DFT results

| Compound | Symmetry | System | Functional | Result | experiment |
|---|---|---|---|---|---|
| anorpiment (arsenic(III) sulfide) | - | - | r²SCAN+D3(BJ) | me* 0.83 mₑ | - |
| TiS3 (titanium trisulfide) | P21/m | +4.5% shear strain between [010] and [001] | r²SCAN50 | calculated electronic band gap 3.51 eV | unstrained TiS3 (P21/m): band gap = 1.0 eV |